First-principles data

InScO3 [Pnma, no. 62] was studied in HSE06 hybrid DFT, where its average volume per atom equals 11.9 Å3/atom.
TcLiRb2O4 [I-4, no. 82] was studied in HSE06 hybrid DFT, where its calculated band gap E_g equals 2.00 eV.
Within r2SCAN+rVV10+SOC, RhMoZr2 [Fm-3m, no. 225] is found to have a near-Fermi-level density of states (DOS, window half-width ≈ 0.2 eV) of 0.752 states/eV per atom and an average v_F of 4.229 10⁵ m/s.
LiSc2O3H [Immm] was studied in r2SCAN meta-GGA, where its lowest ω_opt(Γ) (< 0 if imaginary) equals -52.19 cm⁻¹.
Within optB88-vdW+U+SOC, manganese telluride (MnTe) [Cmc2_1, no. 36] (under biaxial strain of -1.2% in the (100) plane) is found to have a calculated band gap E_g of 2.02 eV. Measurements on unstrained MnTe (P63/mmc) find a band gap of 1.27 eV.
Within DFT-LDA, Cd2Pb3S2Se3 [R3m, no. 160] (remark: without LO-TO splitting) is found to have an ω_max(Γ) of 228 cm⁻¹.
PbSnGe2 [Pmc2_1, no. 26] was studied in DFT (PBEsol), where its near-Fermi-level density of states (DOS, window half-width ≈ 0.2 eV) equals 0.099 states/eV per atom.
Within DFT (PBEsol), AlHF2 [C2/c, no. 15] is found to have a speed of sound (shear waves, polycrystal) of 4.407 km s⁻¹ and a θ_D from elastic constants of 650.7 K.
Within MACE-MPA-0 (machine-learned potential), SnAg2Ni2Sb [P4mm, no. 99] is found to have a C44 of 28.10 GPa and a Poisson's ratio (Hill) of 0.381.
Zr4CN3 [Cmmm, no. 65] was studied in PET-OMAD-S (machine-learned potential), where its average volume per atom equals 12.0 Å3/atom.
Within DFT-LDA, ZnCuIr2 [P4mm, no. 99] (+1.5% [100] uniaxial strain) is found to have a calculated band gap E_g of 0.00 eV.
Within vdW-DF2, NbVO5 [P4/nmm, no. 129] is found to have a formation energy per atom of -2.74 eV/atom.
Al4WTi3 [C2, no. 5] was studied in DFT (PBEsol), where its calculated band gap E_g equals 0.00 eV.
Within DFT (PBEsol), Al3Mn2 [I4/mmm, no. 139] is found to have a calculated band gap E_g of 0.00 eV. In experiments on Al3Mn2 (phase not stated), the band gap is 0 eV (metallic, no gap).
Ir2MoTi3 [Cmmm, no. 65] (under biaxial strain of +1% in the (001) plane) was studied in r2SCAN meta-GGA, where its average volume per atom equals 15.1 Å3/atom.
InAl2P2As [I-4m2] was studied in HSE03 (remark: doubtful), where its electron effective mass m* equals 0.33 mₑ.